First-principles data

Calculations on HfZrGe2O8 [I-4m2] (+1.5% biaxial strain parallel to (100)) with ωB97X yield a calculated E_g (direct) of 11.28 eV.
Calculations on Au2HgGeS2Te2 [C2] with DFT-r2SCAN yield a formation energy per atom of -0.15 eV atom⁻¹.
Calculations on Cd2Zn3SSe4 [R3m] with DFT-r2SCAN yield a volume per atom of 24.4 Å^3/atom.
Calculations on LiYAl4 [P-3m1] with DFT-PBEsol yield a lowest optical phonon frequency at Γ (imaginary shown as negative) of 121.1 cm^-1, a phonon-limited in-plane resistivity ρ_ab at 300 K of 30.04 uOhm cm, a phonon-limited electrical resistivity ρ_c at 300 K of 49.84 uOhm cm, an e-ph coupling constant of 0.354 and a mean free path of electrons at 300 K of 6.182 nm.
Calculations on hexagonal MnCoGe [P6_3/mmc] (+3% strain applied along the [11-20] axis) with SevenNet-0 (machine-learned potential) (remark: without LO-TO splitting) yield a highest phonon wavenumber at q = 0 (without LO–TO splitting) of 253 cm^-1.
With DFT-r2SCAN, we obtain for RuB [P6_3/mmc] a mean density of states in a window of roughly ±0.2 eV centred on E_F of 0.238 states/eV per atom, a Fermi velocity averaged over the Fermi surface of 7.172 10⁵ m/s, a shear modulus (VRH average) of 220.2 GPa, a Hill Young's modulus E_H of 537.4 GPa, an energy per atom referenced to the P-6m2 structure of 68.64 meV per atom and a Poisson's ratio from the Hill-averaged bulk and shear moduli of 0.221.
Calculations on BaSrAuSb [F-43m] with DFT (LDA) yield a formation energy per atom of -0.93 eV atom⁻¹.
With optB86b-vdW, we obtain for Bi2STeSe [P2/m] (remark: doubtful: the gap is so narrow that the bands may be inverted) a conduction-band effective mass of 0.10 m_e.
Calculations on ScBiO3 [Cc] (+1.5% biaxial strain in the (001) plane) with DFT-r2SCAN yield a volume per atom of 14.1 Å^3/atom. Experimentally, unstrained ScBiO3 (C2) has a volume of 13.73 Å³/atom (diffraction).
Calculations on SnSe2 [I-42d] (-3% strain applied along the [110] axis) with vdW-DF2 (remark: doubtful: it relaxed to a cell whose proportions differ from the given one's by over 8%) yield a volume per atom of 34.7 Å^3/atom. Experimentally, unstrained SnSe2 (P-3m1) has a volume of 25.73 Å³/atom (diffraction).
Calculations on Au2As [Fm-3m] with DFT-HSE06 yield a mean density of states in a window of roughly ±0.2 eV centred on E_F of 0.307 states/eV per atom and a Fermi velocity averaged over the Fermi surface of 8.876 10⁵ m/s.
With DFT-r2SCAN, we obtain for Co2FeSi [Fm-3m] (-1.2% strain applied along the [001] axis) a mean density of states in a window of roughly ±0.2 eV centred on E_F of 0.185 states/eV per atom, a Fermi velocity averaged over the Fermi surface of 8.687 10⁵ m/s, a spin polarisation near the Fermi level of 53.82 %, a largest atomic spin magnetic moment of 3.127 μB, a strain energy per atom of 1.123 meV per atom and a uniaxial stress (+ tensile, − compressive) of -2.910 GPa. Experimentally, unstrained Co2FeSi (L2_1 full Heusler, Fm-3m) has an ordered moment of 2.6 μB (for Fe, 300 K, XMCD at L2).